At the HISS level, V substituting for Sn in a sheet of HfSnPtSe6 (1 in 4) (remark: doubtful: the cell isn't fully relaxed) shows a computed largest energy gap near the Fermi level of 1.301 eV, a computed energy separation between the highest filled and lowest empty states of 1.301 eV, a total spin moment per cell of 1 μ_B and a largest single-site spin moment (m$_{max}$) of 1.188 μ_B.

Measurements on undoped Tl2Au4S3 (phase not stated) find a band gap of 1.63 eV (direct). At the r²SCAN+D3(BJ) level, a neutral S-on-Au antisite (site 1 of 2) in Tl2Au4S3 in Pmmn (36-atom cell) shows a computed largest energy gap near the Fermi level of 1.162 eV and a computed energy separation between the highest filled and lowest empty states of 0.092 eV.

According to DFT-HSE06, Br$_{6}$Cs$_{2}$FeNa in No. 139 (remark: not the ground state) has a computed largest energy gap near the Fermi level of 2.394 eV, a computed energy separation between the highest filled and lowest empty states of 2.394 eV and a largest single-site spin moment (m$_{max}$) of 4.120 μ_B.

According to DFT-HSE06, a neutral vacancy on the N sublattice (site 1 of 8) in AlN$_{2}$Sc in No. 6 (32-atom cell) has a computed largest energy gap near the Fermi level of 1.591 eV and a computed energy separation between the highest filled and lowest empty states of 0.000 eV.

According to DFT-HSE06, a neutral vacancy on the Si sublattice (site 2 of 3) in a sheet of silicon arsenide (SiAs) (36-atom cell) has a computed largest energy gap near the Fermi level of 0.958 eV and a computed energy separation between the highest filled and lowest empty states of 0.885 eV.

In experiments on Si (P63/mmc), the band gap is 1.2 eV (4-layer polytype, optical transmission). At the r²SCAN+rVV10 level, hexagonal diamond silicon in No. 194 shows a computed largest energy gap near the Fermi level of 0.562 eV and a computed energy separation between the highest filled and lowest empty states of 0.562 eV.

Experimentally, undoped AgInO2 (3-layer polytype, R-3m) has a band gap of 2.05 eV (powder, diffuse reflectance). At the DFT-PBEsol level, Ir incorporated on the In sublattice in delafossite silver indium oxide in No. 166 (1 in 7) shows a computed largest energy gap near the Fermi level of 0.524 eV and a computed energy separation between the highest filled and lowest empty states of 0.000 eV.

According to r²SCAN+D3(BJ), Br incorporated on the S sublattice (site 6 of 8) in MoReS$_{4}$ in No. 6 (1 in 16) has a computed largest energy gap near the Fermi level of 0.441 eV and a computed energy separation between the highest filled and lowest empty states of 0.000 eV.

According to DFT-HSE06, a neutral vacancy on the Sc sublattice in Bi$_{3}$S$_{6}$Sc in No. 11 (40-atom cell) has a computed largest energy gap near the Fermi level of 1.567 eV and a computed energy separation between the highest filled and lowest empty states of 0.000 eV.

According to DFT-HSE06, Cd$_{6}$HgMgTe$_{8}$ in No. 1 has a computed largest energy gap near the Fermi level of 1.412 eV and a computed energy separation between the highest filled and lowest empty states of 1.412 eV.

At the DD-RSH-CAM level, a neutral Br vacancy in BaO6Br2 in C2/c (36-atom cell) shows a computed largest energy gap near the Fermi level of 6.708 eV, a computed energy separation between the highest filled and lowest empty states of 6.708 eV, a total spin moment per cell of 1 μ_B and a largest single-site spin moment (m$_{max}$) of 0.416 μ_B.

According to HSEsol, a sheet of Hf2SnS5Se has a computed largest energy gap near the Fermi level of 1.573 eV and a computed energy separation between the highest filled and lowest empty states of 1.573 eV.

Measurements on undoped GaSb (zinc blende, F-43m) find a band gap of 0.72 eV (300 K, optical absorption). At the DFT-HSE06 level, Be incorporated on the Ga sublattice in zincblende gallium antimonide (1 in 16) shows a computed largest energy gap near the Fermi level of 0.932 eV and a computed energy separation between the highest filled and lowest empty states of 0.000 eV.

At the DFT-HSE06 level, a neutral O vacancy (next to 2 Ti) in Ba3Ti2PbO9 in P-3m1 (30-atom cell) shows a computed largest energy gap near the Fermi level of 3.208 eV and a computed energy separation between the highest filled and lowest empty states of 3.208 eV.

At the optB86b-vdW level, As incorporated on the P sublattice in CaO$_{8}$P$_{2}$Ti in No. 12 (1 in 6) shows a computed largest energy gap near the Fermi level of 2.434 eV and a computed energy separation between the highest filled and lowest empty states of 2.434 eV.

According to DFT-r2SCAN, Re incorporated on the Sc sublattice in thortveitite-type scandium disilicate (1 in 8) has a computed largest energy gap near the Fermi level of 2.505 eV and a computed energy separation between the highest filled and lowest empty states of 1.120 eV.